DFT results

MnRuSn4 (I422) was studied in r2SCAN (remark: the magnetic order is undecided), where its maximum local moment m_max equals 3.55 μB, its saturation magnetisation μ_0M_s equals 0.00 T, its magnitude of the spin polarization at the Fermi level equals 0.0 % and its FM stabilisation energy against the most favourable competing order equals -1 meV per magnetic atom.
Within r2SCAN, Y2Co3Si5 (C2/c) (remark: the magnetic order is undecided) is found to have a maximum local moment m_max of 0.64 μB, a saturation magnetisation μ_0M_s of 0.00 T, a magnitude of the spin polarization at the Fermi level of 0.0 % and a FM stabilisation energy against the most favourable competing order of -3 meV per magnetic atom.
Within PBE, Fe2Sn (Fd-3m) is found to have a maximum local moment m_max of 2.22 μB, a saturation magnetisation μ_0M_s of 1.14 T, a magnitude of the spin polarization at the Fermi level of 39 % and a FM stabilisation energy against the most favourable competing order of 71.3 meV per magnetic atom.
Within r²SCAN+U, Na2VO3 (Pnma) (remark: the magnetic order is undecided) is found to have a maximum local moment m_max of 0.73 μB, a saturation magnetisation μ_0M_s of 0.16 T and a FM stabilisation energy against the most favourable competing order of 0.0 meV per magnetic atom.
Within HSE06, K3Ni2F8 (Pmma) is found to have a maximum local moment m_max of 1.72 μB, a saturation magnetisation μ_0M_s of 0.00 T and a FM stabilisation energy against the most favourable competing order of -54 meV per magnetic atom.
Pa2NiPTe (P63/mmc) was studied in r2SCAN (remark: the magnetic order is undecided), where its maximum local moment m_max equals 0.38 μB, its saturation magnetisation μ_0M_s equals 0.11 T, its magnitude of the spin polarization at the Fermi level equals 79 % and its FM stabilisation energy against the most favourable competing order equals 0.0 meV per magnetic atom.
Fe3ZnGe2 (P6/mmm) was studied in r2SCAN, where its maximum local moment m_max equals 2.31 μB, its saturation magnetisation μ_0M_s equals 0.00 T, its magnitude of the spin polarization at the Fermi level equals 0.0 % and its FM stabilisation energy against the most favourable competing order equals -24.2 meV per magnetic atom.
Within r2SCAN, CaEuN2 (C2/m) is found to have a maximum local moment m_max of 6.33 μB, a saturation magnetisation μ_0M_s of 0.00 T, a magnitude of the spin polarization at the Fermi level of 0.0 % and a FM stabilisation energy against the most favourable competing order of -17 meV per magnetic atom.
ZrTiSi (I4/mmm) was studied in r2SCAN, where its maximum local moment m_max equals 0.69 μB, its saturation magnetisation μ_0M_s equals 0.00 T, its magnitude of the spin polarization at the Fermi level equals 0.0 % and its FM stabilisation energy against the most favourable competing order equals -10 meV per magnetic atom.
Ba3VO3(BO3) (P21) was studied in r²SCAN+U, where its maximum local moment m_max equals 1.27 μB and its saturation magnetisation μ_0M_s equals 0.00 T.
Within r2SCAN, CsV3Bi4Sb (P6/mmm) is found to have a maximum local moment m_max of 1.65 μB, a saturation magnetisation μ_0M_s of 0.03 T, a magnitude of the spin polarization at the Fermi level of 22 % and a FM stabilisation energy against the most favourable competing order of -97 meV per magnetic atom.
U3ON2 (C2/m) was studied in r2SCAN, where its maximum local moment m_max equals 1.63 μB, its saturation magnetisation μ_0M_s equals 0.00 T, its magnitude of the spin polarization at the Fermi level equals 0.0 % and its FM stabilisation energy against the most favourable competing order equals -23 meV per magnetic atom.
GeVO3 (R3c) was studied in r²SCAN+U (remark: the magnetic order is undecided), where its maximum local moment m_max equals 2.18 μB, its saturation magnetisation μ_0M_s equals 0.68 T, its magnitude of the spin polarization at the Fermi level equals 88 % and its FM stabilisation energy against the most favourable competing order equals 2.5 meV per magnetic atom.
Eu3Ga2O7 (I4/mmm) was studied in r2SCAN, where its maximum local moment m_max equals 6.43 μB, its saturation magnetisation μ_0M_s equals 1.53 T, its magnitude of the spin polarization at the Fermi level equals 100 % and its FM stabilisation energy against the most favourable competing order equals 9 meV per magnetic atom.
Within PBE, pyrolusite (manganese(IV) oxide) is found to have a maximum local moment m_max of 2.22 μB, a saturation magnetisation μ_0M_s of 0.00 T and a FM stabilisation energy against the most favourable competing order of -112.2 meV per magnetic atom. Experiment gives it an ordered moment of 2.34 μB (for Mn).
Mn2Fe2N (P4/mmm) was studied in r2SCAN, where its maximum local moment m_max equals 3.08 μB, its saturation magnetisation μ_0M_s equals 2.46 T, its magnitude of the spin polarization at the Fermi level equals 40 % and its FM stabilisation energy against the most favourable competing order equals 63 meV per magnetic atom.